Computed values

1. rhombohedral Cr₂O₈Sr₃ in R3̄m: HSE06 magnetic moment per atom 0.15 Bohr magnetons per atom [measured: Cr2O8Sr3 (monoclinic, orbitally ordered, C2/c): saturation moment per atom = 0.1515 μB (single crystal, in a saturating field, 1.5 K, pulsed high-field magnetisation)]
2. monoclinic nickel tungstate in P2/c: PBE+U ε(0) 16.1 [measured: static permittivity = 13.6 (298 K, epsilon22 component, 5-500 kHz)]
3. β-lithium gallate: revPBE (remark: of the electrons alone, at long wavelengths) refr. index 1.82, linear birefringence 0.0387 [measured: refractive index = 1.7626 (single crystal, at 580 nm, middle principal value)]
4. beta-silver telluride: HSE06+D3 unit-cell parameter a 7.925 angstrom, b 4.361 angstrom, lattice parameter c 8.921 angstrom, β 123.02 ° [measured: a = 8.162, b = 4.467, c = 8.973 Å (monoclinic beta phase, P21/c setting, on the paper's own axes)]
5. cubic BaF2 in Fm-3m: revPBE G (polycrystalline average) 22.1 GPa, polycrystalline Young's modulus E 57.3 GPa, orientation-averaged Poisson's ratio 0.297, C11 80.3 GPa, C12 30.4 GPa, C13 30.4 GPa [measured: shear modulus = 25.5 GPa (298 K, ultrasonic pulse superposition), Young's modulus = 65.6 GPa (295 K, Hill average of single-crystal elastic constants), Poisson's ratio = 0.31 (fluorite), C11 = 88.5 GPa (300 K, ultrasonic pulse-echo), C12 = 41.57 GPa (single crystal, 298 K)]
6. spinel sodium tungstate: PBE+U high-frequency dielectric constant ε∞ 2.80
7. MAX-phase CGeV₂: optB88-vdW (remark: without LO-TO splitting) highest phonon wavenumber at q = 0 (without LO–TO splitting) 664 1/cm
8. stannite Cu2CdSnSe4 in I-42m: r2SCAN binding energy per atom relative to free atoms 3.23 eV atom⁻¹
9. GdCd4O(BO3)3 in Cm: HSE06 unit-cell parameter a 7.943 angstrom, b 15.759 angstrom, lattice parameter c 3.534 angstrom, β 100.30 °
10. dhcp La in P63/mmc: HSE06+D3 magnetic moment per atom 0.00 Bohr magnetons per atom
11. Heusler Pd2HfAl in Fm-3m: BEEF-vdW ΔEf -0.77 eV atom⁻¹
12. benitoite-type BaO₉Si₃Ti: revTPSS C33 210 GPa, C44 56.2 GPa, C66 59.4 GPa
13. tetragonal PdSn₂ in I4₁/acd: revPBE ΔEf -0.35 eV atom⁻¹ [measured: formation enthalpy = -150 kJ/mol (at 300 K, by direct drop calorimetry)]
14. LuAu2 in I4/mmm: HSE06 ΔEf -0.86 eV atom⁻¹
15. B20 osmium monosilicide: r²SCAN+rVV10, corrected for spin-orbit coupling calculated lowest direct bandgap 0.37 eV [measured: band gap = 0.34 eV (cubic FeSi type, 300 K)]
16. orthorhombic Al₂NiY in Cmcm: B3LYP unit-cell parameter a 4.025 angstrom, b 10.486 angstrom, lattice parameter c 6.873 angstrom